Crystal & Symmetry & Case & Theory & Remark & Result & observed \\
\hline
BaPbTi₂O₆ & Amm2, No. 38 & +1.6% [001] uniaxial strain & PBEsol & - & electron effective mass 0.80 m_e & - \\
InGaAl₄N₆ & P3m1, No. 156 & - & PET-MAD-S 1.6 (machine-learned potential) & - & formation energy -1.17 eV/atom & - \\
BaMgSi & P4/nmm, No. 129 & - & r2SCAN & - & density of states within about 0.2 eV of the Fermi level 0.094 states/eV per atom; shear modulus (Hill average) 25.85 GPa; Young's modulus (Hill average) 62.81 GPa; elastic constant C11 83.24 GPa; elastic constant C12 10.35 GPa; elastic constant C13 22.90 GPa & - \\
ordered Zr₀.₂₅Ti₀.₇₅Si & Pm, No. 6 & under biaxial strain of +3.6% in the (001) plane & PBEsol & - & longest distance from Ti to its first shell of neighbours 2.826 Å; strain normal to the (001) plane -2.914 % & - \\
L10 NiPt & P4/mmm & - & WC & - & density of states within about 0.2 eV of the Fermi level 1.507 states/eV per atom; mean Fermi velocity 3.139 10⁵ m/s; spin polarisation near the Fermi level -40.68 %; largest spin moment on one atom 0.677 μB & Ni0.5Pt0.5 (alloy, Fm-3m): ordered moment = 0.28 μB (for Ni, magnetic diffuse neutron scattering) \\
ordered In₀.₇₅Al₀.₂₅P₀.₇₅As₀.₂₅ & Aem2, No. 39 & +1% [010] uniaxial strain & PBEsol & - & electron effective mass 0.07 m_e & - \\
HgTe & P3₂21, No. 154 & - & r2SCAN & doubtful & lattice constant a 4.675 Å & - \\
ordered Hg₀.₅Cd₀.₅Se₀.₅Te₀.₅ & Pmm2, No. 25 & under biaxial strain of -4.5% in the (010) plane & HSE06 & - & calculated smallest direct gap 0.459 eV & - \\
HfZrSi2O8 & Immm & - & LAK & - & formation energy -3.15 eV/atom & - \\
ordered Sn₀.₇₅Si₀.₂₅ & R3m, No. 160 & - & TPSS & - & volume 31.8 Å³/atom & - \\
YSc₂InN₄ & I4̄m2, No. 119 & - & SevenNet-l3i5 (machine-learned potential) & without LO-TO splitting & highest zone-center phonon 503 cm-1 & - \\
ZrSe₂ & - & atomically thin sheet, +2.4% uniaxial strain along the shortest lattice vector, other dimensions fixed & PBE0@PBE & - & calculated band gap 1.98 eV & - \\
HfSSe & P3m1, No. 156 & shear strain of +1.5% between the [11̄00] and [112̄0] directions & LDA & - & calculated smallest direct gap 1.405 eV & - \\
La5Sb3 & P63/mcm & on the lattice of La5Pb3 & r2SCAN & - & mean distance to the nearest neighbour 3.313 Å; mean distance from the Sb site to its 11 nearest neighbours 3.615 Å & - \\
ordered In₀.₂₅Ga₀.₇₅Sb & P4̄m2, No. 115 & - & PBE0 & - & calculated smallest direct gap 1.388 eV & In0.25Ga0.75Sb (alloy, F-43m): band gap = 0.5 eV (polycrystal, 300 K, electrical and optical) \\
2H-SiC & P6₃mc, No. 186 & input structure: wurtzite (B4) & PBE+D3 & - & bulk modulus 219 GPa & SiC (phase not stated): bulk modulus = 224 GPa \\
AgInTe₂ & P4̄m2, No. 115 & under an applied pressure of 1 GPa & PBE & - & lattice constant a 4.567 Å; lattice constant c 6.548 Å; density 5.810 g/cm³; mean distance to the nearest neighbour 2.792 Å & AgInTe2 (chalcopyrite, I-42d) at ambient pressure: density = 6.08 g/cm³ \\
rock-salt YP & - & - & AM05 & - & volume 22.0 Å³/atom & volume = 22.57 Å³/atom (diffraction) \\
orthorhombic MoGe₂ & - & - & PBE & - & formation energy -0.18 eV/atom & - \\
berlinite AlPO₄ & P3₁21, No. 152 & under biaxial strain of +1% in the (0001) plane & PBE & - & lattice constant a 5.107 Å; lattice constant c 11.15 Å; density 2.413 g/cm³; mean distance to the nearest neighbour 1.585 Å; shortest distance from P to its first shell of neighbours 1.549 Å; longest distance from P to its first shell of neighbours 1.551 Å & unstrained AlPO4 (berlinite, P3121): a = 4.942 Å (298 K, X-ray diffraction), density = 2.56 g/cm³ \\
WTiS₂Se₂ & P3m1, No. 156 & under an applied pressure of 1.5 GPa & PBE & - & density of states within about 0.2 eV of the Fermi level 0.314 states/eV per atom & - \\
ordered Rb₀.₅K₀.₅ZnF₃ & Fm3̄m, No. 225 & - & PBEsol & - & volume 13.6 Å³/atom & - \\
ordered In₀.₅Ga₀.₅Sb₀.₅As₀.₅ & Pmm2, No. 25 & - & WC & - & calculated band gap 0.00 eV & - \\
Au₂AgSn₂ & I4₁/amd, No. 141 & - & revTPSS & - & calculated band gap 0.00 eV & - \\
K₂BiSbTe₄ & P1̄, No. 2 & with the lattice vectors of Tl₂BiSbTe₄ & PBE & - & calculated smallest direct gap 1.240 eV & - \\
Ba₂LaNbS₆ & C2/m, No. 12 & under biaxial strain of +1.6% in the (001) plane & PBE & - & volume 27.8 Å³/atom & - \\
ordered In₀.₅Ga₀.₅S & P6̄m2, No. 187 & - & GW (G0W0 from PBE) & - & calculated band gap 1.78 eV & - \\
PbZnS₂ & P3m1, No. 156 & - & GLLB-SC & doubtful & electron effective mass 0.46 m_e & - \\
PbZrO₂Br₂ & P4mm, No. 99 & - & PBE+rVV10L & - & volume 20.9 Å³/atom & - \\
double perovskite LiLa₂TaO₆ & - & - & PBE & doubtful: it includes the strain energy of another functional's geometry & formation energy -3.12 eV/atom & - \\
hexagonal MoP & - & - & AM05 & - & formation energy -0.77 eV/atom & - \\
ordered Sn₀.₂₅Ge₀.₇₅Se & Pm, No. 6 & - & PBE0@PBE & - & calculated band gap 1.72 eV & - \\